Crystal; Space group; System; Theory; Result; lab value
tetragonal holmium(III) phosphate; I4_1/amd; -; rVV10; bulk modulus B 149 GPa; bulk modulus 152 GPa (zircon, single crystal, 300 K, high-pressure single-crystal XRD)
iridarsenite (IrAs2); P21/c; -; optB88-vdW; "a 6.150 Å; length of lattice vector b 6.154 Å; unit-cell edge length c 6.250 Å; β 112.98 °"; a = 6.055, b = 6.072, c = 6.159 Å (powder, on the paper's own axes)
α-indium monochloride; P2_13; -; HSE06+D3; calculated E_g 2.58 eV; -
scheelite-type lead tungsten oxide; I4_1/a; -; PBEsol, at 300 K with vibrations, on the crystal relaxed again in that; V/N 15.1 Å^3/atom; volume 14.91 Å³/atom (1 K, diffraction)
chalcopyrite CuTlSe2; -; -; r2SCAN0; "a 5.851 Å; unit-cell edge length c 11.807 Å"; a = 5.844, c = 11.65 Å (chalcopyrite, L.T., 298 K)
orthorhombic barium diiodide; Pnma; -; r2SCAN meta-GGA; "a 8.976 Å; length of lattice vector b 5.360 Å; unit-cell edge length c 10.778 Å"; a = 8.922, b = 5.304, c = 10.695 Å (quoted from Brackett et al., on the paper's own axes)
trigonal dilithium hexafluorozirconate; -; -; PBE0; calculated minimum direct energy gap 10.03 eV; -
hexagonal Sn5Ba; P6/mmm; -; BEEF-vdW; V/N 31.6 Å^3/atom; -
wolframite-type magnesium molybdate; -; -; revPBE+D3; formation energy from the elements -2.20 eV per atom; MgMoO4 (C2/m): formation enthalpy -329.9 kcal/mol (298 K)
FeSO4; Pnma; -; B3LYP; "a 8.786 Å; length of lattice vector b 6.942 Å; unit-cell edge length c 4.878 Å"; a = 8.704, b = 6.801, c = 4.787 Å (293 K, diffraction, on the paper's own axes)
alpha-iron(II) orthosilicate; -; -; r2SCAN0; "rigidity modulus μ of the isotropic aggregate 53.6 GPa; Young's modulus of a randomly oriented polycrystal 143 GPa; isotropic transverse contraction ratio 0.339; second-order elastic constant C11 184 GPa; second-order elastic constant C12 103 GPa; second-order elastic constant C13 103 GPa"; shear modulus 51 GPa (fayalite, 298 K, polycrystalline average), Young's modulus 141 GPa (296 K, from the bulk modulus and Poisson's ratio measured by Chung), Poisson's ratio 0.336 (300 K, isotropic aggregate average, from elastic constants)
CsYTe3O8; R-3; -; r2SCAN meta-GGA; V/N 17.4 Å^3/atom; volume 17.48 Å³/atom (298 K, diffraction)
Magnéli phase tetratitanium heptaoxide; -; using the r2SCAN+U-optimized structure; LC-ωPBE; calculated minimum direct energy gap 6.75 eV; -
CrB-type niobium monoboride; -; -; revPBE; V/N 11.6 Å^3/atom; volume 11.39 Å³/atom (diffraction)
monoclinic SnBaS2; P2_1/c; -; revPBE; V/N 32.2 Å^3/atom; volume 28.57 Å³/atom (diffraction)
tetragonal thallium monoselenide; -; -; HSE06+D3; formation energy from the elements -0.34 eV per atom; formation enthalpy -61 kJ/mol (α, 298.15 K, electrochemical cell)
spinel zinc gallium oxide; -; -; revTPSS; "rigidity modulus μ of the isotropic aggregate 76.1 GPa; Young's modulus of a randomly oriented polycrystal 201 GPa; isotropic transverse contraction ratio 0.319; second-order elastic constant C11 248 GPa; second-order elastic constant C12 153 GPa; second-order elastic constant C13 153 GPa"; Young's modulus 227 GPa (polycrystal)
L12 Ni3Fe; -; -; BEEF-vdW; bulk modulus B 180 GPa; -
tetragonal zinc manganese oxide; I4_1/amd; -; LAK; V/N 11.1 Å^3/atom; volume 10.80 Å³/atom (diffraction)
chalcopyrite magnesium silicon diphosphide; -; -; r2SCAN0; calculated minimum direct energy gap 2.80 eV; band gap 2.34 eV (chalcopyrite, UV-vis-NIR transmittance)
CdCl2-type CoCl2; R-3m; -; DFT-LDA; formation energy from the elements -0.67 eV per atom; formation enthalpy -312.5 kJ/mol (hexagonal, 298 K)
mixed-valence perovskite AuCsI3; -; -; r2SCAN+D4; formation energy from the elements -0.82 eV per atom; -
Heusler Ni2NbGa; Fm-3m; -; MACE-MPA-0 (a learned potential that was trained on PBE), at its own relaxed structure and not DFT's; V/N 13.5 Å^3/atom; -
willemite-type zinc orthogermanate; -; geometry optimized with r2SCAN; evGW0; calculated minimum direct energy gap 5.30 eV; band gap 4.4 eV (powder, diffuse reflectance)